Relaxed structures from a DFT study of Cr on Dy's site in Dy2O3 (Ia-3)

They can include metastable forms and reference structures, such as a clean host or a free molecule. Learned potentials proposed many of the starting structures, and made any amorphous part.

A periodic cell (CrDy31O48, charge -1, atomic moments summing to 3.4 μB), relaxed in r2SCAN with forces of up to 0.14 eV/Å left:
80
Lattice="0 0 -10.5989 0 10.5989 0 10.5989 0 0" pbc="T T T"
Dy 5.29 5.316 -10.596
Dy 2.627 8.316 -10.581
Dy 5.254 0.024 -10.533
O 3.932 1.517 -9.733
O 6.798 3.949 -9.568
O 1.482 6.675 -9.561
O 9.099 9.235 -9.563
O 9.555 1.504 -9.231
O 1.035 3.807 -9.233
O 6.323 6.84 -9.225
O 6.696 1.041 -9.089
O 3.916 4.305 -9.106
O 9.224 6.356 -9.113
O 4.103 9.155 -9.108
O 1.333 9.583 -9.123
Dy 5.263 2.625 -8.31
Dy -0.001 7.957 -8.292
Dy 8.304 -0.001 -7.951
Dy 2.298 5.3 -7.958
Dy 7.605 5.306 -7.951
Cr 2.745 10.167 -7.837
Dy 0.062 2.592 -7.618
Dy 5.268 7.987 -7.586
O 1.472 0.891 -6.839
O 9.259 4.229 -6.834
O 3.915 6.355 -6.797
O 6.683 9.56 -6.8
O 6.388 3.847 -6.688
O 1.031 6.777 -6.674
O 9.544 9.083 -6.673
O 4.418 1.664 -6.554
O 1.512 3.886 -6.358
O 9.151 1.361 -6.348
O 6.781 6.687 -6.343
O 3.81 9.251 -6.277
Dy 5.294 0.041 -5.345
Dy 2.7 2.262 -5.347
Dy 7.952 2.984 -5.326
Dy 0.005 5.278 -5.313
Dy 5.295 5.283 -5.317
Dy 2.648 7.614 -5.304
Dy 7.939 8.296 -5.293
Dy 0.047 10.561 -5.322
O 3.794 3.923 -4.257
O 9.102 6.658 -4.269
O 6.821 1.384 -4.243
O 1.5 9.209 -4.225
O 1.042 1.478 -3.949
O 9.544 3.8 -3.945
O 4.256 6.796 -3.93
O 6.346 9.111 -3.924
O 3.932 1.033 -3.78
O 6.67 4.254 -3.817
O 1.366 6.339 -3.817
O 9.231 9.544 -3.8
Dy 5.299 2.646 -2.992
Dy 10.595 7.944 -2.994
Dy 2.996 5.307 -2.659
Dy 8.282 5.297 -2.661
Dy 2.309 0.005 -2.645
Dy 7.598 0.001 -2.644
Dy 10.598 2.647 -2.331
Dy 5.293 7.969 -2.306
O 9.22 1.057 -1.503
O 1.354 4.274 -1.526
O 6.667 6.351 -1.506
O 3.916 9.553 -1.461
O 6.339 1.49 -1.365
O 4.264 3.841 -1.393
O 9.544 6.793 -1.38
O 1.028 9.109 -1.37
O 1.484 1.39 -1.068
O 9.094 3.926 -1.059
O 3.792 6.694 -1.039
O 6.788 9.224 -1.041
Dy 0.006 0.026 -0.001
Dy 7.935 2.31 -0.001
Dy 2.666 3.005 -0.013
Dy 10.588 5.293 -0.007
Dy 7.941 7.618 -0.006

A periodic cell (CrDy31O48, charge -3, atomic moments summing to 3.3 μB), relaxed in r2SCAN with forces of up to 0.22 eV/Å left:
80
Lattice="0 0 -10.5989 0 10.5989 0 10.5989 0 0" pbc="T T T"
Dy 0.016 0.02 -10.593
Dy 5.287 0.019 -10.567
Dy 5.287 5.331 -10.587
Dy 10.593 5.322 -10.59
Dy 7.955 7.621 -10.572
Dy 2.681 8.347 -10.535
O 3.988 1.55 -9.806
O 6.796 3.944 -9.574
O 1.493 6.686 -9.579
O 9.115 9.236 -9.559
O 4.402 9.028 -9.323
O 9.55 1.512 -9.24
O 1.034 3.817 -9.239
O 6.359 6.792 -9.208
O 1.361 9.644 -9.171
O 6.706 1.054 -9.103
O 3.913 4.307 -9.109
O 9.236 6.337 -9.105
Dy 5.254 2.615 -8.321
Dy 0.105 8.028 -8.212
Dy 2.277 5.303 -7.954
Dy 8.289 10.596 -7.952
Dy 7.607 5.317 -7.946
Dy 0.03 2.619 -7.611
Dy 5.238 8.002 -7.597
Cr 2.537 9.828 -7.569
O 1.392 1.124 -6.809
O 9.226 4.233 -6.795
O 3.888 6.326 -6.791
O 6.665 9.575 -6.807
O 6.378 3.855 -6.696
O 0.916 6.622 -6.684
O 9.445 9.064 -6.688
O 4.434 1.697 -6.536
O 9.113 1.348 -6.366
O 1.505 3.918 -6.334
O 6.769 6.687 -6.34
O 3.901 9.217 -6.18
Dy 2.673 2.275 -5.362
Dy 2.519 7.655 -5.416
Dy 0.158 10.47 -5.446
Dy 5.299 0.06 -5.344
Dy 7.937 2.972 -5.335
Dy 10.582 5.242 -5.281
Dy 5.265 5.308 -5.318
Dy 7.92 8.292 -5.292
O 6.818 1.396 -4.239
O 3.783 3.944 -4.247
O 9.075 6.649 -4.242
O 1.51 9.193 -4.132
O 1.058 1.46 -3.94
O 9.507 3.764 -3.919
O 4.257 6.811 -3.935
O 6.355 9.131 -3.921
O 3.934 1.052 -3.774
O 6.658 4.264 -3.817
O 1.338 6.341 -3.817
O 9.244 9.529 -3.823
Dy 5.294 2.658 -2.994
Dy 10.59 7.956 -2.973
Dy 7.634 0.007 -2.672
Dy 2.991 5.345 -2.676
Dy 2.31 0.009 -2.638
Dy 8.27 5.289 -2.647
Dy 0.011 2.632 -2.339
Dy 5.289 7.979 -2.322
O 9.236 1.062 -1.511
O 1.356 4.279 -1.539
O 6.665 6.355 -1.496
O 3.932 9.568 -1.502
O 6.385 1.517 -1.401
O 4.263 3.865 -1.402
O 9.531 6.794 -1.367
O 1.03 9.108 -1.351
O 1.486 1.403 -1.059
O 9.107 3.931 -1.05
O 6.839 9.228 -1.079
O 3.796 6.702 -1.045
Dy 7.945 2.316 -0.009
Dy 2.667 3.016 -0.019

A periodic cell (CrDy31O48, charge -2, atomic moments summing to 2.8 μB), relaxed in r2SCAN with forces of up to 0.13 eV/Å left:
80
Lattice="0 0 -10.5989 0 10.5989 0 10.5989 0 0" pbc="T T T"
Dy 5.287 5.332 -10.595
Dy 10.584 5.309 -10.587
Dy 7.961 7.622 -10.586
Dy 2.628 8.332 -10.578
Dy 5.252 0.012 -10.514
O 3.982 1.562 -9.792
O 6.799 3.96 -9.572
O 1.492 6.687 -9.561
O 9.113 9.239 -9.558
O 9.549 1.51 -9.239
O 1.035 3.802 -9.237
O 6.329 6.847 -9.222
O 1.35 9.665 -9.184
O 6.699 1.043 -9.083
O 3.916 4.313 -9.113
O 9.235 6.359 -9.103
O 4.092 9.131 -9.089
Dy 5.264 2.632 -8.314
Dy 0.094 8.027 -8.227
Dy 2.28 5.285 -7.958
Dy 7.619 5.318 -7.948
Dy 8.304 10.594 -7.947
Cr 2.64 10.015 -7.725
Dy 0.062 2.575 -7.616
Dy 5.264 7.995 -7.574
O 1.485 0.93 -6.848
O 9.251 4.208 -6.83
O 3.892 6.355 -6.807
O 6.684 9.567 -6.8
O 6.392 3.863 -6.696
O 0.955 6.641 -6.688
O 9.479 9.062 -6.675
O 4.456 1.708 -6.526
O 9.162 1.34 -6.351
O 1.51 3.858 -6.352
O 6.773 6.686 -6.339
O 3.879 9.265 -6.239
Dy 2.552 7.668 -5.414
Dy 0.123 10.477 -5.391
Dy 5.314 0.059 -5.345
Dy 2.703 2.254 -5.347
Dy 7.948 2.97 -5.339
Dy 10.594 5.237 -5.298
Dy 5.272 5.299 -5.32
Dy 7.931 8.287 -5.282
O 3.786 3.929 -4.255
O 9.091 6.639 -4.26
O 6.833 1.39 -4.227
O 1.516 9.197 -4.154
O 1.052 1.458 -3.958
O 9.514 3.77 -3.933
O 4.25 6.817 -3.949
O 6.353 9.125 -3.918
O 3.944 1.037 -3.769
O 6.66 4.258 -3.822
O 1.353 6.338 -3.84
O 9.24 9.525 -3.806
Dy 5.3 2.652 -2.985
Dy 10.594 7.936 -2.988
Dy 2.992 5.337 -2.684
Dy 8.273 5.29 -2.656
Dy 2.316 0.011 -2.637
Dy 7.611 10.595 -2.647
Dy 0.005 2.641 -2.343
Dy 5.287 7.973 -2.32
O 9.217 1.072 -1.514
O 1.351 4.287 -1.539
O 6.667 6.357 -1.505
O 3.924 9.558 -1.454
O 6.345 1.485 -1.365
O 4.267 3.869 -1.406
O 9.541 6.788 -1.374
O 1.018 9.108 -1.367
O 1.481 1.403 -1.073
O 9.099 3.928 -1.054
O 3.794 6.706 -1.046
O 6.797 9.224 -1.038
Dy 10.595 0.028 -0.015
Dy 7.933 2.314 -0.001
Dy 2.668 3.019 -0.03

A periodic cell (CrDy31O48, charge -2, atomic moments summing to 4 μB), relaxed in r2SCAN with forces of up to 0.14 eV/Å left:
80
Lattice="0 0 -10.5989 0 10.5989 0 10.5989 0 0" pbc="T T T"
Dy 5.29 5.317 -10.592
Dy 7.941 7.617 -10.598
Dy 2.66 8.328 -10.568
Dy 5.267 0.01 -10.546
O 3.962 1.528 -9.769
O 6.796 3.941 -9.571
O 1.488 6.675 -9.575
O 9.096 9.231 -9.566
O 4.302 9.056 -9.258
O 9.554 1.508 -9.237
O 1.036 3.82 -9.237
O 6.352 6.8 -9.218
O 1.316 9.57 -9.16
O 6.704 1.045 -9.098
O 3.915 4.304 -9.106
O 9.232 6.348 -9.112
Dy 5.254 2.611 -8.316
Dy 0.023 7.968 -8.281
Dy 8.301 0.003 -7.955
Dy 2.293 5.309 -7.958
Dy 7.601 5.308 -7.95
Dy 0.034 2.628 -7.614
Dy 5.271 7.989 -7.598
Cr 2.61 9.836 -7.645
O 1.369 1.097 -6.786
O 9.236 4.254 -6.802
O 3.911 6.335 -6.795
O 6.686 9.568 -6.805
O 6.381 3.851 -6.694
O 0.988 6.734 -6.671
O 9.526 9.086 -6.682
O 4.421 1.677 -6.543
O 9.104 1.367 -6.352
O 1.508 3.937 -6.345
O 6.786 6.687 -6.339
O 3.896 9.195 -6.185
Dy 2.675 2.278 -5.364
Dy 0.08 10.57 -5.374
Dy 5.304 0.057 -5.343
Dy 7.941 2.991 -5.324
Dy 5.285 5.29 -5.321
Dy 10.593 5.276 -5.298
Dy 2.618 7.609 -5.327
Dy 7.938 8.304 -5.297
O 3.791 3.939 -4.251
O 9.091 6.667 -4.254
O 6.818 1.396 -4.239
O 1.498 9.209 -4.216
O 1.043 1.477 -3.93
O 9.531 3.794 -3.929
O 4.252 6.799 -3.933
O 6.357 9.119 -3.924
O 3.929 1.047 -3.784
O 6.664 4.265 -3.813
O 1.356 6.344 -3.806
O 9.238 9.555 -3.816
Dy 5.295 2.652 -2.993
Dy 10.592 7.961 -2.991
Dy 2.307 0.008 -2.652
Dy 7.612 0.008 -2.656
Dy 2.995 5.316 -2.66
Dy 8.28 5.299 -2.655
Dy 0.001 2.643 -2.327
Dy 5.293 7.975 -2.316
O 9.227 1.059 -1.505
O 1.355 4.273 -1.529
O 6.665 6.351 -1.504
O 3.922 9.56 -1.498
O 6.364 1.504 -1.387
O 4.26 3.848 -1.394
O 9.54 6.8 -1.378
O 1.033 9.114 -1.376
O 1.485 1.393 -1.061
O 9.098 3.933 -1.053
O 6.812 9.223 -1.068
O 3.797 6.692 -1.045
Dy 0.01 0.02 0
Dy 7.936 2.311 -0.007
Dy 2.666 3.003 -0.009
Dy 10.596 5.306 -0.008

A periodic cell (CrDy31O48, atomic moments summing to 2.7 μB), relaxed in r2SCAN with forces of up to 0.16 eV/Å left:
80
Lattice="0 0 -10.5989 0 10.5989 0 10.5989 0 0" pbc="T T T"
Dy 0.05 0.045 -10.561
Dy 5.261 0.034 -10.569
Dy 2.625 2.988 -10.588
Dy 7.946 7.633 -10.591
Dy 2.663 8.351 -10.551
O 6.78 3.936 -9.558
O 1.498 6.704 -9.55
O 9.152 9.25 -9.557
O 3.659 1.319 -9.469
O 9.543 1.512 -9.225
O 1.026 3.824 -9.236
O 6.31 6.83 -9.231
O 6.66 1.059 -9.106
O 3.911 4.245 -9.105
O 9.221 6.376 -9.091
O 4.219 9.24 -9.142
O 1.506 9.652 -9.007
Dy 5.259 2.623 -8.292
Dy 0.04 7.987 -8.286
Cr 3.024 0.015 -7.963
Dy 8.292 0.005 -7.954
Dy 2.297 5.304 -7.954
Dy 7.596 5.306 -7.955
Dy 0.04 2.621 -7.623
Dy 5.255 7.989 -7.617
O 1.506 0.955 -6.901
O 4.215 1.37 -6.774
O 9.221 4.233 -6.818
O 3.911 6.362 -6.805
O 6.659 9.551 -6.804
O 6.31 3.778 -6.679
O 1.026 6.785 -6.674
O 9.542 9.096 -6.684
O 9.153 1.359 -6.352
O 1.498 3.904 -6.359
O 6.779 6.674 -6.351
O 3.662 9.284 -6.43
Dy 2.663 2.259 -5.359
Dy 7.947 2.976 -5.317
Dy 5.286 5.307 -5.308
Dy 10.589 5.288 -5.306
Dy 2.627 7.621 -5.321
Dy 7.942 8.291 -5.304
Dy 0.05 10.562 -5.348
Dy 5.256 10.572 -5.343
O 6.771 1.36 -4.286
O 3.792 3.916 -4.278
O 9.1 6.674 -4.257
O 1.495 9.216 -4.226
O 1.046 1.493 -3.98
O 9.536 3.799 -3.939
O 4.24 6.811 -3.937
O 6.331 9.1 -3.933
O 3.919 1.034 -3.837
O 6.665 4.253 -3.818
O 1.357 6.342 -3.809
O 9.234 9.564 -3.824
Dy 5.287 2.649 -3.013
Dy 10.593 7.956 -2.98
Dy 2.305 0.005 -2.656
Dy 7.598 0.005 -2.657
Dy 2.984 5.304 -2.655
Dy 8.277 5.304 -2.655
Dy 10.594 2.653 -2.33
Dy 5.286 7.96 -2.299
O 9.235 1.044 -1.487
O 1.359 4.265 -1.499
O 6.665 6.357 -1.493
O 3.92 9.576 -1.475
O 6.332 1.51 -1.378
O 4.24 3.796 -1.373
O 9.535 6.81 -1.371
O 1.045 9.116 -1.33
O 1.497 1.392 -1.084
O 9.101 3.935 -1.053
O 3.792 6.693 -1.033
O 6.771 9.25 -1.025
Dy 7.944 2.318 -0.007
Dy 5.287 5.303 -0.003
Dy 10.589 5.321 -0.005

A periodic cell (CrDy31O48, charge +2, atomic moments summing to 0.9 μB), relaxed in r2SCAN with forces of up to 0.14 eV/Å left:
80
Lattice="0 0 -10.5989 0 10.5989 0 10.5989 0 0" pbc="T T T"
Dy 7.962 7.621 -10.597
O 6.786 3.931 -9.544
O 1.493 6.724 -9.535
O 9.18 9.246 -9.549
O 4.265 9.122 -9.265
O 3.421 1.123 -9.168
O 9.532 1.509 -9.229
O 1.022 3.844 -9.243
O 6.334 6.811 -9.232
O 6.62 1.054 -9.103
O 3.911 4.168 -9.095
O 9.23 6.376 -9.088
O 1.568 9.701 -8.913
Dy 0.003 7.941 -8.267
Dy 5.295 2.639 -8.216
Cr 2.817 0.006 -7.953
Dy 8.285 0.004 -7.955
Dy 2.312 5.304 -7.956
Dy 7.607 5.306 -7.955
Dy 5.297 7.969 -7.695
Dy 0.003 2.669 -7.642
O 1.567 0.909 -6.995
O 9.229 4.234 -6.822
O 3.91 6.44 -6.815
O 6.618 9.554 -6.805
O 6.335 3.795 -6.678
O 1.022 6.765 -6.667
O 9.534 9.102 -6.679
O 3.42 9.482 -6.743
O 4.261 1.48 -6.648
O 9.179 1.365 -6.361
O 1.493 3.886 -6.376
O 6.785 6.676 -6.365
Dy 5.328 0.065 -5.308
Dy 2.697 2.316 -5.312
Dy 7.964 2.989 -5.309
Dy 5.3 5.326 -5.312
Dy 10.584 5.28 -5.301
Dy 2.583 7.593 -5.306
Dy 7.931 8.278 -5.309
Dy -0.001 10.554 -5.293
O 6.787 1.358 -4.298
O 3.803 3.936 -4.265
O 9.112 6.68 -4.253
O 1.525 9.224 -4.257
O 1.053 1.49 -3.992
O 4.235 6.827 -3.953
O 9.546 3.798 -3.936
O 6.34 9.118 -3.93
O 3.939 1.043 -3.808
O 6.668 4.262 -3.826
O 1.384 6.356 -3.835
O 9.252 9.569 -3.819
Dy 5.3 2.666 -2.992
Dy -0.001 7.951 -2.97
Dy 2.321 0.004 -2.656
Dy 7.612 0.006 -2.656
Dy 2.993 5.306 -2.655
Dy 8.281 5.303 -2.655
Dy 10.595 2.657 -2.34
Dy 5.296 7.945 -2.319
O 9.252 1.038 -1.49
O 1.384 4.251 -1.478
O 6.668 6.35 -1.486
O 3.939 9.569 -1.5
O 6.337 1.49 -1.38
O 4.234 3.782 -1.36
O 9.543 6.812 -1.375
O 1.052 9.12 -1.317
O 1.526 1.386 -1.055
O 9.113 3.93 -1.055
O 3.804 6.674 -1.045
O 6.789 9.251 -1.016
Dy 0.001 0.057 -0.015
Dy 7.93 2.33 -0.004
Dy 2.584 3.017 -0.005
Dy 5.302 5.281 -0.001
Dy 10.586 5.33 -0.011
Dy 2.698 8.294 0
Dy 5.33 10.542 0

A periodic cell (CrDy31O48, charge +2, atomic moments summing to 0.9 μB), relaxed in r2SCAN with forces of up to 0.13 eV/Å left:
80
Lattice="0 0 -10.5989 0 10.5989 0 10.5989 0 0" pbc="T T T"
Cr 0.121 0.038 -10.591
Dy 2.67 2.999 -10.563
O 9.247 9.283 -9.704
O 3.855 1.384 -9.574
O 6.829 3.91 -9.591
O 1.49 6.745 -9.578
O 9.912 1.204 -9.485
O 6.359 6.822 -9.26
O 4.17 9.094 -9.255
O 1.268 9.852 -9.348
O 6.761 1.033 -9.15
O 1.034 3.821 -9.238
O 3.924 4.249 -9.118
O 9.243 6.392 -9.123
Dy 10.592 7.967 -8.362
Dy 5.348 2.66 -8.317
Dy 3.013 0.061 -7.957
Dy 2.309 5.335 -7.96
Dy 7.62 5.313 -7.979
Dy 8.324 10.519 -8.002
Dy 0.069 2.664 -7.616
Dy 5.279 7.935 -7.633
O 6.687 9.553 -6.852
O 1.387 1.032 -6.795
O 9.248 4.243 -6.836
O 3.911 6.354 -6.796
O 4.259 1.495 -6.699
O 6.361 3.812 -6.701
O 1.041 6.815 -6.694
O 9.573 9.094 -6.719
O 9.122 1.363 -6.487
O 1.486 3.908 -6.379
O 6.78 6.674 -6.377
O 3.785 9.243 -6.365
Dy 2.668 2.312 -5.298
Dy 7.953 2.973 -5.347
Dy 5.301 5.297 -5.316
Dy 10.592 5.303 -5.318
Dy 2.643 7.62 -5.29
Dy 7.934 8.283 -5.339
Dy 5.311 10.592 -5.311
Dy 10.591 10.596 -5.322
O 6.819 1.355 -4.268
O 3.807 3.918 -4.263
O 9.102 6.681 -4.261
O 1.489 9.238 -4.155
O 1.046 1.502 -3.901
O 9.551 3.777 -3.938
O 4.235 6.779 -3.934
O 6.345 9.094 -3.949
O 9.214 9.553 -3.867
O 3.905 1.032 -3.79
O 6.681 4.238 -3.839
O 1.348 6.352 -3.793
Dy 5.318 2.655 -3.009
Dy 10.523 7.943 -3.018
Dy 2.269 0.055 -2.66
Dy 2.979 5.279 -2.66
Dy 8.276 5.28 -2.674
Dy 7.637 10.565 -2.658
Dy 10.549 2.629 -2.298
Dy 5.279 7.944 -2.335
O 1.374 4.165 -1.5
O 6.67 6.356 -1.526
O 3.835 9.561 -1.504
O 9.314 0.92 -1.419
O 6.391 1.498 -1.387
O 4.255 3.79 -1.377
O 9.569 6.775 -1.396
O 0.63 9.379 -1.209
O 9.101 3.898 -1.051
O 6.755 9.226 -1.067
O 3.769 6.696 -1.043
O 1.335 1.231 -0.798
Dy 7.969 2.244 -0.054
Dy 7.969 7.639 -0.051
Dy 5.306 0.002 -0.025
Dy 0 5.295 -0.026
Dy 5.317 5.306 -0.02
Dy 2.649 8.328 -0.028

A periodic cell (CrDy31O48, charge +2, atomic moments summing to 0.9 μB), relaxed in r2SCAN with forces of up to 0.20 eV/Å left:
80
Lattice="0 0 -10.5989 0 10.5989 0 10.5989 0 0" pbc="T T T"
Dy 7.986 2.259 -10.56
Dy 2.651 2.983 -10.566
O 9.296 9.35 -9.826
O 3.846 1.388 -9.573
O 6.837 3.906 -9.579
O 1.488 6.76 -9.586
O 1.192 9.915 -9.379
O 9.78 1.317 -9.344
O 6.358 6.816 -9.261
O 4.149 9.116 -9.257
O 1.049 3.854 -9.238
O 6.722 1.033 -9.115
O 3.928 4.254 -9.115
O 9.241 6.43 -9.118
Dy 0.01 7.981 -8.369
Dy 5.329 2.668 -8.301
Dy 2.999 0.072 -7.957
Dy 2.314 5.337 -7.959
Dy 7.622 5.319 -7.962
Dy 8.349 10.584 -7.991
Dy 0.052 2.647 -7.642
Dy 5.28 7.956 -7.641
O 1.384 1.037 -6.787
O 9.247 4.246 -6.833
O 3.922 6.363 -6.801
O 6.686 9.561 -6.84
O 4.247 1.498 -6.698
O 6.363 3.818 -6.695
O 1.031 6.837 -6.716
O 9.568 9.107 -6.748
O 9.114 1.366 -6.431
O 1.51 3.928 -6.372
O 6.786 6.684 -6.376
O 3.784 9.252 -6.375
Dy 0.006 0.002 -5.316
Dy 5.301 0.003 -5.317
Dy 2.662 2.318 -5.286
Dy 7.959 2.981 -5.331
Dy 0.005 5.298 -5.32
Dy 5.303 5.303 -5.316
Dy 2.647 7.625 -5.302
Dy 7.942 8.288 -5.349
O 6.82 1.352 -4.26
O 3.821 3.922 -4.258
O 9.102 6.677 -4.265
O 1.493 9.238 -4.196
O 1.037 1.498 -3.89
O 9.577 3.771 -3.922
O 4.244 6.789 -3.938
O 6.359 9.109 -3.933
O 3.918 1.044 -3.79
O 6.686 4.24 -3.832
O 1.36 6.355 -3.804
O 9.225 9.566 -3.844
Dy 5.325 2.649 -2.992
Dy 10.552 7.947 -3.003
Dy 2.986 5.285 -2.671
Dy 8.297 5.264 -2.677
Dy 7.606 10.533 -2.677
Dy 2.259 0.026 -2.638
Dy 0.005 2.629 -2.262
Dy 5.278 7.936 -2.332
O 1.368 4.183 -1.514
O 6.678 6.346 -1.516
O 3.885 9.567 -1.518
O 6.46 1.49 -1.377
O 4.25 3.788 -1.371
O 9.557 6.751 -1.399
O 9.419 0.701 -1.253
O 0.817 9.283 -1.273
O 3.771 6.699 -1.052
O 6.767 9.217 -1.057
O 9.121 3.845 -1.047
O 1.326 1.254 -0.833
Dy 7.951 7.61 -0.074
Dy 2.627 8.346 -0.073
Dy 5.304 0.003 -0.017
Dy 0.005 5.304 -0.017
Dy 5.301 5.3 -0.014
Cr 0.002 10.582 -0.018

A periodic cell (CrDy31O48, charge -1, atomic moments summing to 3.5 μB), relaxed in r2SCAN:
80
Lattice="0 0 -10.5989 0 10.5989 0 10.5989 0 0" pbc="T T T"
Dy 7.947 2.291 -10.553
Dy 2.599 2.953 -10.571
Dy 5.279 5.295 -10.584
Dy 10.577 5.295 -10.583
Dy 5.278 10.597 -10.583
Cr 10.577 10.598 -10.58
O 9.141 9.301 -9.613
O 3.788 1.374 -9.535
O 6.764 3.933 -9.532
O 1.476 6.679 -9.548
O 1.026 3.817 -9.2
O 6.333 6.81 -9.222
O 4.23 9.113 -9.208
O 1.322 9.625 -9.19
O 6.625 1.033 -9.079
O 9.419 1.631 -9.106
O 3.896 4.25 -9.089
O 9.208 6.375 -9.097
Dy 5.274 2.648 -8.272
Dy 10.591 8.016 -8.34
Dy 2.941 0.009 -7.971
Dy 8.309 0.032 -7.975
Dy 2.279 5.309 -7.935
Dy 7.591 5.305 -7.94
Dy 10.567 2.65 -7.585
Dy 5.279 7.963 -7.6
O 1.351 1.043 -6.766
O 9.201 4.266 -6.77
O 3.911 6.344 -6.787
O 6.657 9.562 -6.789
O 4.225 1.499 -6.652
O 6.325 3.805 -6.653
O 1.016 6.813 -6.675
O 9.54 9.112 -6.687
O 9.084 1.37 -6.291
O 1.493 3.94 -6.313
O 6.77 6.673 -6.335
O 3.775 9.231 -6.344
Dy 2.62 2.294 -5.266
Dy 7.933 2.986 -5.274
Dy 5.277 5.296 -5.283
Dy 10.576 5.296 -5.285
Dy 2.622 7.607 -5.296
Dy 7.933 8.299 -5.302
Dy 5.278 10.595 -5.284
Dy 10.577 10.595 -5.284
O 9.061 6.649 -4.259
O 1.466 9.22 -4.282
O 6.78 1.363 -4.225
O 3.783 3.921 -4.232
O 1.014 1.479 -3.883
O 9.539 3.778 -3.896
O 4.229 6.788 -3.913
O 6.329 9.094 -3.916
O 3.897 1.03 -3.78
O 6.643 4.247 -3.78
O 1.354 6.324 -3.803
O 9.205 9.548 -3.801
Dy 5.274 2.629 -2.969
Dy 10.584 7.938 -2.984
Dy 2.963 5.289 -2.628
Dy 8.277 5.284 -2.635
Dy 2.247 10.557 -2.593
Dy 7.618 10.589 -2.601
Dy 5.283 7.945 -2.294
Dy 10.566 2.576 -2.229
O 1.346 4.219 -1.472
O 6.66 6.342 -1.48
O 1.149 8.946 -1.472
O 3.934 9.562 -1.486
O 9.232 0.971 -1.381
O 6.329 1.481 -1.361
O 9.531 6.774 -1.369
O 4.219 3.781 -1.348
O 1.417 1.295 -0.961
O 9.082 3.912 -1.022
O 3.793 6.659 -1.035
O 6.77 9.22 -1.034
Dy 7.961 7.638 -0.001
Dy 2.615 8.301 -0.013

A periodic cell (CrDy31O48, charge -2, atomic moments summing to 4 μB), relaxed in r2SCAN:
80
Lattice="0 0 -10.5989 0 10.5989 0 10.5989 0 0" pbc="T T T"
Dy 2.625 2.969 -10.582
Dy 7.951 7.604 -10.587
Dy 2.603 8.302 -10.594
Cr 0.282 0.69 -10.365
O 3.832 1.372 -9.56
O 6.787 3.907 -9.564
O 1.483 6.649 -9.572
O 8.918 9.103 -9.391
O 1.033 3.836 -9.209
O 6.327 6.763 -9.228
O 4.289 9.11 -9.221
O 6.656 1.03 -9.103
O 9.445 1.546 -9.149
O 3.922 4.246 -9.095
O 9.215 6.277 -9.123
O 1.415 9.457 -9.034
Dy 5.301 2.629 -8.301
Dy 10.561 7.993 -8.336
Dy 2.286 5.305 -7.962
Dy 7.606 5.273 -7.965
Dy 2.952 10.593 -7.99
Dy 8.289 10.58 -7.967
Dy 0.017 2.614 -7.613
Dy 5.304 7.949 -7.616
O 1.383 1.033 -6.762
O 9.221 4.234 -6.794
O 3.93 6.332 -6.806
O 6.665 9.541 -6.781
O 4.26 1.494 -6.668
O 6.343 3.786 -6.668
O 1.023 6.777 -6.689
O 9.561 9.089 -6.639
O 3.802 9.213 -6.354
O 9.115 1.371 -6.31
O 1.505 3.92 -6.338
O 6.794 6.652 -6.349
Dy 2.644 2.282 -5.292
Dy 7.957 2.973 -5.292
Dy 5.295 5.285 -5.302
Dy 10.591 5.285 -5.312
Dy 2.63 7.592 -5.33
Dy 7.951 8.28 -5.3
Dy 5.292 10.58 -5.303
Dy 10.591 10.583 -5.296
O 6.788 1.356 -4.258
O 3.798 3.918 -4.25
O 9.084 6.639 -4.273
O 1.476 9.196 -4.324
O 1.041 1.474 -3.94
O 9.557 3.79 -3.927
O 4.245 6.788 -3.938
O 6.335 9.078 -3.936
O 3.927 1.02 -3.817
O 6.661 4.235 -3.803
O 1.37 6.313 -3.827
O 9.218 9.527 -3.801
Dy 5.283 2.621 -2.989
Dy 0.012 7.939 -2.984
Dy 2.985 5.298 -2.638
Dy 8.289 5.283 -2.648
Dy 2.296 10.526 -2.642
Dy 7.633 10.593 -2.631
Dy 0.013 2.606 -2.301
Dy 5.295 7.94 -2.306
O 9.184 1.123 -1.575
O 1.379 4.261 -1.487
O 6.65 6.312 -1.514
O 1.208 8.929 -1.502
O 3.968 9.556 -1.501
O 6.321 1.478 -1.379
O 4.249 3.791 -1.374
O 9.534 6.783 -1.388
O 1.637 1.385 -1.166
O 6.797 9.204 -1.063
O 9.092 3.936 -1.044
O 3.81 6.658 -1.039
Dy 7.973 2.275 -0.025
Dy 5.291 5.282 -0.005
Dy 10.591 5.296 -0.01
Dy 5.306 10.582 -0.001
